Calculations on MgCd₂Zn₃O₆ (space group Cm) (+2.4% biaxial strain in the (100) plane) with HSE06@PBE yield a theoretical E_g (direct) of 2.090 eV. Calculations on Y₂SiGeO₇ (space group Cm) (-1% uniaxial strain along [010]) with GLLB-SC (remark: doubtful) yield a hole effective mass m_h* harmonically averaged over directions of 3.311 m0. With PET-OMat-S+D3(BJ) (machine-learned potential), we obtain for GaN5O14 (space group I-4) (at 3 GPa) an average volume per atom of 11.2 Å3/atom. When GaN5O14 (C2) at ambient pressure is measured, the volume is 12.78 Å³/atom (173 K, diffraction). With GGA-PBEsol, we obtain for Ti₂HfCN₂ (space group Immm) (-2.4% biaxial strain in the (100) plane, other dimensions held) a DOS near E_F (about ±0.2 eV) of 0.303 states/eV per atom, an E(ε) − E(0) of 26.80 meV per atom and an average of the two in-plane principal stresses (tension taken as positive) of -18.19 GPa. With r²SCAN, we obtain for CdHgTe2 (space group Pmc21) a heat of formation of -0.37 eV/atom. Calculations on CaTiMoO6 (space group P312) with r²SCAN (remark: doubtful) yield a hole effective mass m_h* harmonically averaged over directions of 2.011 m0. With GGA-PBEsol, we obtain for CoNiSi₄ (space group P4/mmm) (+2% biaxial strain in the (001) plane, other dimensions held) a minimum optical phonon frequency ω_min at the Γ point (imaginary modes negative) of 169.4 cm⁻¹. Calculations on BaScBO₃F₂ (space group P-62c) with r²SCAN yield a heat of formation of -3.57 eV/atom. Calculations on Al₃P₂As (space group P3m1) with GGA-PBE yield an average volume per atom of 21.7 Å3/atom. With GGA-PBE, we obtain for Ba3ZrPbSnO9 (space group Amm2) an average volume per atom of 15.3 Å3/atom. Calculations on PbSnO₂Se (space group P4/mmm) with LDA yield an average volume per atom of 17.5 Å3/atom. Calculations on Zr₂SSeTe₂ (space group P3m1) with rev-vdW-DF2 yield an average volume per atom of 26.9 Å3/atom. With GGA-PBE, we obtain for Ga3ScO6 (space group R-3) an average electron effective mass of 0.32 m0. With rev-vdW-DF2, we obtain for MnSeO4 (space group Cmcm) a heat of formation of -1.01 eV/atom. Calculations on Li₂NiMn₃O₈ (space group R-3m) (-0.5% biaxial strain in the (0001) plane) with HSE (remark: not the ground state) yield a max. atomic spin moment m_s of 2.686 μ_B. In the lab, unstrained LiNi0.5Mn1.5O4 (cation-ordered cubic spinel, P4332) shows an ordered moment of 2.8 μB (for Mn, 5 K, neutron powder diffraction). Calculations on NaTi₂Mn₆O₁₃ (space group R-3) with PBE+U yield a heat of formation of -2.39 eV/atom. Calculations on CdCu3O4 (space group Pm) (+3.6% biaxial strain in the (001) plane, other dimensions held) with r²SCAN (remark: doubtful: it includes the strain energy of another functional's geometry) yield an E(ε) − E(0) of 19.39 meV per atom. Calculations on ordered Ga₀.₇₅Al₀.₂₅As (space group P3m1) (+1.5% biaxial strain in the (0001) plane, other dimensions held) with PBE0@PBE yield a theoretical band gap of 1.82 eV. In the lab, Ga0.75Al0.25As (alloy, F-43m) shows a band gap of 1.81 eV (film, 300 K, direct, reflectivity). Calculations on SrGa₂O₄ (space group Cc) with GGA-PBEsol yield an average volume per atom of 14.3 Å3/atom. In experiments on SrGa2O4 (P21/c), the volume is 14.42 Å³/atom (diffraction). Calculations on MgCo₃O₄ (space group P2/m) (-3.6% uniaxial strain along [010]) with GGA-PBEsol yield a net magnetization of 0.00 μ_B/atom. With Stillinger-Weber (force field), we obtain for HgZnSeTe (space group R3m) (-3% biaxial strain in the (10-10) plane, other dimensions held) (remark: without LO-TO splitting) a top zone-centre optical mode of 324 cm⁻¹. Calculations on vacancy-ordered double perovskite Cs₂GeCl₆ with GGA-PBE yield a theoretical band gap of 2.17 eV. Calculations on a two-dimensional crystal of WReS₄ (+1% uniaxial strain in its plane, at right angles to a shortest lattice vector) with LDA yield a DOS near E_F (about ±0.2 eV) of 0.443 states/eV per atom, an E(ε) − E(0) of 0.518 meV per atom and a σ_2D (uniaxial, tensile positive) of 0.947 N/m. With r²SCAN, we obtain for V₂MnCoBi₂ (space group R3m) a Voigt–Reuss–Hill shear modulus of 36.71 GPa, a Hill-averaged Young's modulus of 101.6 GPa, a second-order elastic constant C11 of 190.1 GPa, a second-order elastic constant C12 of 117.4 GPa and a second-order elastic constant C13 of 124.6 GPa.